First-principles data

trigonal Al$_{3}$SbAs$_{2}$ (P3m1, no. 156) / GW (G0W0@LDA) / computed smallest direct gap: 0.993 eV
cubic tricesium antimonide / GLLB-SC / computed smallest direct gap: 2.694 eV; vs experiment: Cs3Sb (alloy, Fd-3m): band gap 1.6 eV (300 K)
tetragonal Y$_{2}$Sc$_{2}$InN$_{5}$ (I4/mmm, no. 139) / WC / computed smallest direct gap: 0.281 eV
kyawthuite (bismuth antimonate), -1% equibiaxial strain in (001) / PBEsol / computed smallest direct gap: 2.900 eV
trigonal ordered Hg$_{0.25}$Zn$_{0.75}$S$_{0.5}$Se$_{0.5}$ (P3m1, no. 156) / HSE06 / computed smallest direct gap: 1.843 eV
rock-salt RbBr (Fm-3m), -1% biaxial strain in the (001) plane / PBEsol / computed smallest direct gap: 4.253 eV; vs experiment: unstrained RbBr (NaCl structure, Fm-3m): band gap 7.2 eV
tetragonal In$_{5}$AlP$_{6}$ (P$\bar{4}$m2, no. 115) / GW (G0W0@PBEsol) / computed smallest direct gap: 1.514 eV
As2Te3 (C2/m), +1.6% uniaxial strain along [100], other dimensions held / HSE06@PBE / computed smallest direct gap: 0.831 eV; vs experiment: unstrained As2Te3 (C2/m): band gap 0.43 eV
rhombohedral Ba$_{2}$LaSbO$_{6}$ (R$\bar{3}$, no. 148), +1% equibiaxial strain in (0001) / PBE0@PBE / computed smallest direct gap: 6.320 eV
orthorhombic ordered Mg$_{0.75}$Zn$_{0.25}$O (Cmmm, no. 65) / HSE06+D3(BJ)-ATM / computed smallest direct gap: 5.310 eV
Ge2Si (I-4m2) / GW (G0W0@PBE) / computed smallest direct gap: 0.953 eV
GeSi2N4 (Pm), -1.6% uniaxial strain along [100] / LDA / computed smallest direct gap: 4.015 eV
Al8AsPSb6 (Amm2), +3.6% shear strain between [001] and [100] / LDA / computed smallest direct gap: 0.710 eV
trigonal B$_{3}$PSb$_{2}$ (P3m1, no. 156), +2% equibiaxial strain in (0001) / PBEsol / computed smallest direct gap: 0.677 eV
Mo3WS8 (Imm2) / rev-vdW-DF2 / computed smallest direct gap: 1.508 eV
tetragonal ordered In$_{0.5}$Al$_{0.5}$Sb (P$\bar{4}$m2, no. 115) / HSE06 / computed smallest direct gap: 0.953 eV
AlSb (F-43m), -3.6% biaxial strain in the (001) plane / HSE06@PBE / computed smallest direct gap: 2.131 eV; vs experiment: unstrained AlSb (zincblende, F-43m): smallest direct gap 2.32 eV (77 K, optical)
orthorhombic MgSiAs$_{2}$ (magnesium silicon arsenide) (Pna2$_{1}$, no. 33) / HSE06@PBE / computed smallest direct gap: 2.267 eV; vs experiment: MgSiAs2 (I-42d): band gap 1.83 eV
orthorhombic GeSi$_{2}$O$_{6}$ (C222, no. 21) / PBE+D3(BJ) / computed smallest direct gap: 4.739 eV
Al2SeS (P3m1) / HSE06@PBE / computed smallest direct gap: 3.167 eV
hexagonal SnCdS$_{2}$ (P$\bar{6}$m2, no. 187), lattice parameters set to SnHgS$_{2}$ values / r2SCAN / computed smallest direct gap: 0.698 eV
BiInSb$_{4}$Te$_{9}$, free-standing 2D crystal, in-plane ε$_{xx}$ = ε$_{yy}$ = -0.8% / PBEsol / computed smallest direct gap: 0.774 eV
rhombohedral Cu$_{2}$Ti$_{3}$TeP$_{6}$O$_{24}$ (R3, no. 146) / PBE0+D3(BJ) / computed smallest direct gap: 2.893 eV
monoclinic ordered WS$_{1.25}$Se$_{0.75}$ (Pm, no. 6) / GW (G0W0@PBE) / computed smallest direct gap: 1.774 eV
rhombohedral ScSbSe$_{2}$Te (R3m, no. 160) / LDA / computed smallest direct gap: 0.592 eV
trigonal ordered In$_{0.25}$Ga$_{0.75}$Se (P3m1, no. 156) / LDA / computed smallest direct gap: 0.499 eV
trigonal InGa$_{2}$P$_{3}$ (P3m1, no. 156) / LDA / computed smallest direct gap: 0.875 eV
orthorhombic Sr$_{2}$BiNbO$_{6}$ (Pmm2, no. 25) / r2SCAN / computed smallest direct gap: 2.344 eV
hexagonal boron nitride, under an applied pressure of 3 GPa / PBE0 / computed smallest direct gap: 5.272 eV; vs experiment: BN (hexagonal (h-BN), P63/mmc): smallest direct gap 6.4 eV (film, 300 K, photocurrent spectroscopy)
orthorhombic ordered PbZr$_{0.5}$Ti$_{0.5}$O$_{3}$ (Amm2, no. 38) / HSE06 / computed smallest direct gap: 3.658 eV
InGa2AlO6 (Cm), +1.6% biaxial strain in the (001) plane, other dimensions held / HSE06@PBE / computed smallest direct gap: 3.852 eV
Cd4Zn2S3Se3 (P3m1) / PBE+D3 / computed smallest direct gap: 0.746 eV